First-principles data

Q: What does DFT-PBE give for BeSO₄ (space group I-4, No. 82)?
A: The volume is 12.3 Å^3/atom.
In the lab, it shows a volume of 11.59 Å³/atom (diffraction).